Computed values

WAsI (Pm), -3% biaxial strain in the (001) plane by r²SCAN+D3(BJ) → density of states within about 0.4 eV of the Fermi level 0.460 states/eV per atom, energy relative to the unstrained cell 25.22 meV/atom, mean in-plane stress, positive in tension -5.761 GPa
W5Ge3Si7 (Fmm2), (001)-plane biaxial strain: +2.25%, cell clamped out of plane by DFT-PBEsol → density of states within about 0.4 eV of the Fermi level 0.179 states/eV per atom
TiZr2SiO8 (Cmm2) by DFT-PBE (remark: without LO-TO splitting) → top optical phonon 789 cm-1
FeCl3 (iron(III) chloride) (Pm-3m), external pressure of 6 GPa by DFT-PBEsol → volume 23.4 Å³/atom; vs expt.: FeCl3 (R-3) at ambient pressure: volume = 23.12 Å³/atom (diffraction)
ZrCl4 (zirconium(IV) chloride) (P2/c), external pressure of 8 GPa by r²SCAN+D3(BJ) → mean electron mass 1.11 m_e
V2SiN (P4/mmm) by DFT-PBEsol (remark: not the ground state) → density of states within about 0.2 eV of the Fermi level 0.882 states/eV per atom, mean Fermi velocity 3.564 10⁵ m/s, spin polarisation near the Fermi level 4.57 %, largest spin moment on one atom 0.183 μB
SiO2 (silicon dioxide) (Fddd), (001)-plane biaxial strain: +0.5% by DFT-PBEsol → hole mass (harmonic mean over directions) 2.329 m_e, energy relative to the unstrained cell 0.209 meV/atom, mean in-plane stress, positive in tension 0.656 GPa
CdZnW2O8 (P2), +0.8% biaxial strain in the (100) plane by DFT-PBE → mean electron mass 1.68 m_e
HfCl4 (hafnium tetrachloride) (P2/c), -3% uniaxial deformation along [001] by PBE+D3(BJ) → lattice constant a 6.225 Å, lattice constant b 7.523 Å, lattice constant c 5.991 Å, density 3.940 g/cm³, mean distance to the nearest neighbour 2.370 Å, shortest distance from Hf to its first shell of neighbours 2.308 Å; vs expt.: HfCl4 (P2/c): a = 6.327, b = 7.377, c = 6.2 Å (diffraction, on the paper's own axes); unstrained HfCl4 (P2/c): density = 3.9 g/cm³
4H-silicon carbide (P63mc), (10-10)-plane biaxial strain: -1.5%, cell clamped out of plane by GFN1-xTB (tight binding) → mean electron mass 0.54 m_e; vs expt.: unstrained SiC (4H, P63mc): electron mass = 0.36 m_e (conductivity)
AlAs (aluminum arsenide) (Pa-3) by MACE-MPA-0 (machine-learned potential) → energy of formation -0.34 eV/atom; vs expt.: AlAs (F-43m): formation enthalpy = -116.3 kJ/mol, or -0.6027 eV/atom (298.15 K)
WCO4 (F-43m), external pressure of 1.5 GPa by DFT-PBE → density of states within about 0.2 eV of the Fermi level 0.620 states/eV per atom
Li2TaSbO6 (C2/m) by DFT-PBE (remark: doubtful: it includes the strain energy of another functional's geometry) → energy of formation -2.10 eV/atom
InGaAl2P4 (Pm) by GFN1-xTB (tight binding) → volume 22.7 Å³/atom
Sb2SeTe2, 2D sheet by DFT-PBE (remark: without LO-TO splitting) → top optical phonon 181 cm-1
Na2TaNbO6 (Pm) by SevenNet-l3i5 (machine-learned potential) → bulk modulus 151 GPa
Cu3AsSe3S (R3m) by revPBE → energy of formation 0.02 eV/atom
TaAs (tantalum arsenide) (P63mc) by DFT (r2SCAN) → density of states within about 0.2 eV of the Fermi level 0.459 states/eV per atom, mean Fermi velocity 2.021 10⁵ m/s, energy relative to the I41md structure 820.4 meV/atom
Cd2ZnO3 (Immm) by DFT-PBE → energy of formation -1.07 eV/atom
Pt2Ni2SiGe3 (Pm), (010)-plane biaxial strain: +3% by DFT (r2SCAN) → volume 15.0 Å³/atom
BaPt2S3 (P41212), +1.6% biaxial strain in the (001) plane by DFT-PBE → lattice constant a 6.977 Å, lattice constant c 12.24 Å, density 6.955 g/cm³, mean distance to the nearest neighbour 2.474 Å, shortest distance from Pt to its first shell of neighbours 2.319 Å, longest distance from Pt to its first shell of neighbours 2.360 Å; vs expt.: unstrained BaPt2S3 (P41212): a = 6.765, c = 12.349 Å (diffraction)
Zn3Ga2O6 (R3m), +2% biaxial strain in the (0001) plane by DFT-PBE → strain normal to the (0001) plane -1.521 %
MgPb2SSe2 (P-3m1) by DFT-PBE → elastic Debye temperature 227.4 K
Ga2NSb (P3m1) by optB88-vdW → density of states within about 0.2 eV of the Fermi level 0.371 states/eV per atom